Calculations on monoclinic intermetallic Ni3Sn4 (C2/m, monoclinic) (-0.5% uniaxial strain along [001]) with MACE-MPA-0 (machine-learned potential) yield a volume of 18.3 A^3/atom. Experimentally, unstrained Ni3Sn4 (C2/m) has a volume of 17.86 Å³/atom (diffraction).
Calculations on rhombohedral scandium gallium oxide (ScGaO3) (R3c, rhombohedral) with DFT (PBE) yield a volume of 11.0 A^3/atom.
With PET-OMAD-S (machine-learned potential), we obtain for rhombohedral lithium zirconium molybdenum oxide (Li2ZrMoO6) (R3, rhombohedral) a volume of 10.6 A^3/atom.
Calculations on tetragonal ordered Sn0.5Si0.5O2 (I41md, tetragonal) with DFT (PBE) yield a volume of 10.4 A^3/atom.
With PET-OMAD-S (machine-learned potential), we obtain for Nb3CN2 (Pmmn) (-3% biaxial strain in the (001) plane) a volume of 10.4 A^3/atom.
Calculations on Ni4GeSi (P-6) with MACE-MPA-0 (machine-learned potential) yield a volume of 11.5 A^3/atom.
Calculations on 1T-HfS2 (P-3m1) (+1% uniaxial strain along [1-100]) with PBE+D3(BJ) yield a volume of 21.8 A^3/atom.
With PBE+D3, we obtain for MgZn4Te5 (R3m) a volume of 30.1 A^3/atom.
With EAM (force field), we obtain for L12 Ni3Fe (Pm-3m) (at 7.5 GPa) a volume of 10.1 A^3/atom. In experiments on Ni3Fe (Pm-3m) at ambient pressure, the volume is 11.14 Å³/atom (diffraction).
Calculations on cubic niobium nitride (NbN) (Fm-3m, cubic) with DFT (PBE) yield a volume of 10.9 A^3/atom. When it is measured, the volume is 10.52 Å³/atom (diffraction).
With DFT (PBE), we obtain for orthorhombic intermetallic La2CdGa (Amm2, orthorhombic) a volume of 29.0 A^3/atom.
Calculations on monoclinic iron cobalt platinum boride (FeCoPt2B4) (Pm, monoclinic) (+1.6% biaxial strain in the (100) plane) with MACE-MPA-0 (machine-learned potential) (remark: doubtful: it relaxed to a cell whose proportions differ from the given one's by over 8%) yield a volume of 10.0 A^3/atom.
Calculations on rhombohedral Sb2SeTe2 (R3m, rhombohedral) with DFT (LDA) yield a volume of 29.2 A^3/atom. In experiments on Sb2SeTe2 (R-3m), the volume is 30.32 Å³/atom (302 K, diffraction).
With DFT (r2SCAN), we obtain for rhombohedral ordered PbS0.5Se0.5 (R-3m, rhombohedral) (started as Cm) a volume of 28.0 A^3/atom.
Calculations on tetragonal In2BAlN4 (I-4, tetragonal) (-2% biaxial strain in the (001) plane) with DFT (r2SCAN) yield a volume of 11.0 A^3/atom.
Calculations on orthorhombic calcium tin antimonide (Ca2SnSb) (Amm2, orthorhombic) (+0.8% biaxial strain in the (010) plane) with DFT (PBEsol) yield a volume of 29.2 A^3/atom.
Calculations on willemite-II Si3N4 (+0.5% biaxial strain in the (111) plane) with DFT (PBE) yield a volume of 9.8 A^3/atom. Experiment gives unstrained Si3N4 (P63/m) a volume of 10.40 Å³/atom (295 K, diffraction).
Calculations on orthorhombic Sn2CSiO8 (Cmmm, orthorhombic) with DFT (PBE) yield a volume of 11.8 A^3/atom.
With DFT (PBEsol), we obtain for Au3NbSe4 (P-43m) a volume of 27.7 A^3/atom.
With PET-MAD-S 1.6 (machine-learned potential), we obtain for Li2O (Fm-3m) a volume of 8.0 A^3/atom. Measurements on it find a volume of 8.26 Å³/atom (diffraction).
With MACE-MPA-0+D3(BJ) (machine-learned potential), we obtain for monoclinic ordered AlP0.25As0.75 (Cm, monoclinic) (-0.75% biaxial strain in the (001) plane) a volume of 22.0 A^3/atom.
Calculations on cubic intermetallic Ag2CuSn (Fm-3m, cubic) with DFT (PBE) yield a volume of 18.1 A^3/atom.
With DFT (PBE), we obtain for tetragonal intermetallic Mn3Al (I4/mmm, tetragonal) a volume of 12.6 A^3/atom.
With DFT (PBE), we obtain for cubic BaTiO3 (Pm-3m) (+3% biaxial strain in the (001) plane) a volume of 13.5 A^3/atom. As measured, unstrained BaTiO3 (Pm-3m) has a volume of 12.86 Å³/atom (diffraction).